Q: What does r2SCAN+rVV10 give for monoclinic Rb2NbCl4F2 (C2/m)?
A: The formation energy per atom is -2.46 eV per atom.

Task: estimate the r2SCAN result for orthorhombic barium titanium trisulfide (BaTiS3) (Cmc2_1).
Answer: density 4.01 g/cm³, energy relative to competing phases 12 meV per atom and crystal binding energy relative to isolated atoms 5.06 eV per atom

Task: estimate the r2SCAN+rVV10 result for VW3S6Cl2 (P3m1).
Answer: atomic volume 18.6 Å^3/atom

Task: estimate the PBE result for Co2MnS6 (P21/c).
Answer: bulk elastic modulus 132 GPa

Q: What does PBE give for hexagonal Ba3BiBO3 (P6_3/mmc)?
A: The density is 5.50 g/cm³, the energy relative to competing phases is -36 meV per atom and the crystal binding energy relative to isolated atoms is 5.23 eV per atom.

Task: estimate the r2SCAN result for rhombohedral Ni6Be3Si2 (R-3m).
Answer: calculated energy gap 0.00 eV

Task: estimate the r2SCAN+rVV10 result for orthorhombic Rb2RuTaO6 (Imm2).
Answer: largest local moment 1.48 μB, μ_0M_s 0.00 T and energy gain of the FM state over the most stable alternative spin configuration -19 meV per magnetic atom

Q: What does HSE06 give for rhombohedral germanium(IV) oxide (GeO2) (R32)?
A: The calculated direct gap Eg^dir is 5.85 eV.
In experiments on GeO2 (rutile, P42/mnm), the band gap is 4.68 eV (10 K, optical absorption).

Task: estimate the r2SCAN result for monoclinic Na10Hg2O7 (C2).
Answer: density 4.26 g/cm³, energy relative to competing phases 90 meV per atom and crystal binding energy relative to isolated atoms 2.85 eV per atom

Task: estimate the PBE result for rhombohedral AgLaO2 (R-3m).
Answer: formation energy per atom -2.20 eV per atom

Task: estimate the r2SCAN+rVV10 result for monoclinic AcAlCl6 (C2).
Answer: calculated energy gap 5.67 eV

Q: What does r2SCAN+U give for FeF2 (C2/m)?
A: The formation energy per atom is -2.42 eV per atom.
As measured, FeF2 (P42/mnm) has a formation enthalpy of -2.457 eV/atom (298 K).

Q: What does PBE give for orthorhombic U2BC (Cmcm)?
A: The atomic volume is 14.4 Å^3/atom.

Task: estimate the HSEsol result for monoclinic Ba2SrWO6 (C2).
Answer: formation energy per atom -2.59 eV per atom

Task: estimate the r2SCAN result for Rb2CuScF6 (Fm-3m).
Answer: net magnetization 0.00 Bohr magnetons per atom

Task: estimate the r2SCAN+rVV10 result for orthorhombic manganese(II) carbodiimide (MnCN2) (Pnma).
Answer: net magnetization 0.00 Bohr magnetons per atom

Task: estimate the r2SCAN result for monoclinic RbBaBO3 (C2/m).
Answer: density 4.72 g/cm³, energy relative to competing phases 25 meV per atom and crystal binding energy relative to isolated atoms 5.54 eV per atom

Q: What does r2SCAN give for orthorhombic BaPbHgF6 (Imm2)?
A: The net magnetization is 0.00 Bohr magnetons per atom.

Q: What does r2SCAN give for Li2Eu2SbAs (P21/m)?
A: The bulk elastic modulus is 40 GPa.

Task: estimate the PBE result for hexagonal Lu3Pd3Ge2Si (P-62m).
Answer: formation energy per atom -0.94 eV per atom

Task: estimate the r2SCAN result for Ge3VO7(OH) (Pm).
Answer: density 5.62 g/cm³, energy relative to competing phases 52 meV per atom and crystal binding energy relative to isolated atoms 5.03 eV per atom

Task: estimate the HSE06 result for Na2HfO3 (C2/m).
Answer: calculated direct gap Eg^dir 6.29 eV, density 6.10 g/cm³ and energy relative to competing phases -97 meV per atom

Task: estimate the r2SCAN result for trigonal lithium alanate (LiAlH4) (P3_121).
Answer: bulk elastic modulus 7 GPa

Q: What does PBE give for HoNb2Ru4Ge2 (P4/mmm)?
A: The atomic volume is 17.3 Å^3/atom.